DFT results

c-boron nitride was studied in PBE+D3, where its average volume per atom equals 5.9 Å3/atom. In the lab, it shows a volume of 5.91 Å³/atom (diffraction).

Within PBE+D3(BJ), Ga2S2Te [I4/mmm] is found to have an average volume per atom of 19.6 Å3/atom.

Within revPBE, ordered W0.5Mo0.5O3 [Amm2] ((001) plane strained biaxially by +1%) is found to have an average volume per atom of 15.0 Å3/atom.

Within r2SCAN meta-GGA, Ba3HfO9Sn2 [P4/mmm] ((001) plane strained biaxially by -1%) is found to have an average volume per atom of 14.0 Å3/atom.

In3N8V3 [Pm] was studied in PET-OMAD-S (machine-learned potential), where its average volume per atom equals 14.5 Å3/atom.

Within PET-OMAD-S (machine-learned potential), InGa2P3 [P3m1] is found to have an average volume per atom of 21.9 Å3/atom.

Within optB88-vdW, simple cubic tin (R-3m before relaxation) is found to have an average volume per atom of 31.3 Å3/atom. Measurements on Sn (I41/amd) find a volume of 27.05 Å³/atom (diffraction).

Within DFT (PBEsol), ordered Hf0.5Zr0.5GeO4 [I-4] (-1.5% uniaxial strain parallel to [001]) is found to have an average volume per atom of 10.3 Å3/atom.

Within DFT (PBE), ordered Cd0.5Hg0.5S [P3m1] ((10-10) plane strained biaxially by -2.4%) is found to have an average volume per atom of 25.9 Å3/atom.

A15 niobium-germanium [Pm-3n] ((110) plane strained biaxially by +2%) was studied in r2SCAN meta-GGA, where its average volume per atom equals 17.3 Å3/atom. As measured, unstrained Nb3Ge (Pm-3n) has a volume of 17.25 Å³/atom (diffraction).

Within SevenNet-l3i5 (machine-learned potential), Ca2MnO6Ti [P4/mmm] (under 8 GPa) (remark: not the ground state) is found to have an average volume per atom of 10.9 Å3/atom.

AlAsBN [P-6m2] ((0001) plane strained biaxially by +0.5%) was studied in PBE+D3(BJ), where its average volume per atom equals 15.3 Å3/atom.

Within PET-OMat-S (machine-learned potential), CoGeNiSi [Pmm2] (remark: doubtful: it relaxed to a cell whose proportions differ from the given one's by over 8%) is found to have an average volume per atom of 12.3 Å3/atom.

Within DFT (PBE), TaNbN2 [P4/mmm] is found to have an average volume per atom of 10.8 Å3/atom.

Within MACE-MPA-0 (machine-learned potential), La2ScAlO6 [Fm-3m] is found to have an average volume per atom of 12.1 Å3/atom.

Within PET-OMAD-S (machine-learned potential), ordered K0.5Na0.5ZnF3 [Fm-3m] (under 3 GPa) is found to have an average volume per atom of 12.6 Å3/atom.

alpha-NaOH [Cmcm] was studied in PET-OMAD-S (machine-learned potential), where its average volume per atom equals 10.4 Å3/atom. Experimentally, NaOH (P21/m) has a volume of 10.98 Å³/atom (diffraction).

Cu7Mo3Ti3 [R3m] was studied in DFT (PBEsol), where its average volume per atom equals 13.1 Å3/atom.

InN5Sc3Y [R3m] ((0001) plane strained biaxially by +2.4%) was studied in DFT (PBEsol), where its average volume per atom equals 12.5 Å3/atom.

ordered In0.75Ga0.25Se [P3m1] was studied in PBE+D3(BJ), where its average volume per atom equals 28.0 Å3/atom.

Within SevenNet-0 (machine-learned potential), CaNSbZn2 [Pmmm] (under 1.5 GPa) is found to have an average volume per atom of 18.0 Å3/atom.

Within DFT (PBEsol), CGe2Si2Sn [P3m1] (under 5 GPa) is found to have an average volume per atom of 18.4 Å3/atom.

Within SevenNet-l3i5 (machine-learned potential), LaAs3O9 [C2221] is found to have an average volume per atom of 16.2 Å3/atom.

Within r2SCAN+rVV10, ZrPdS4 [P2/m] (-1.2% biaxial strain in the (100) plane) is found to have an average volume per atom of 20.3 Å3/atom.